At the WC level, LiCdH2 (space group P4/mmm) (remark: doubtful: it includes the strain energy of another functional's geometry) shows a ΔH_f of 0.05 eV atom⁻¹. Measurements on unstrained CoB (Pnma) find a volume of 7.86 Å³/atom (diffraction). At the PET-MAD-S 1.6 (machine-learned potential) level, CoB (space group Pnma) (-1.6% (001) biaxial strain) shows a volume per atom of 7.4 Å³ per atom.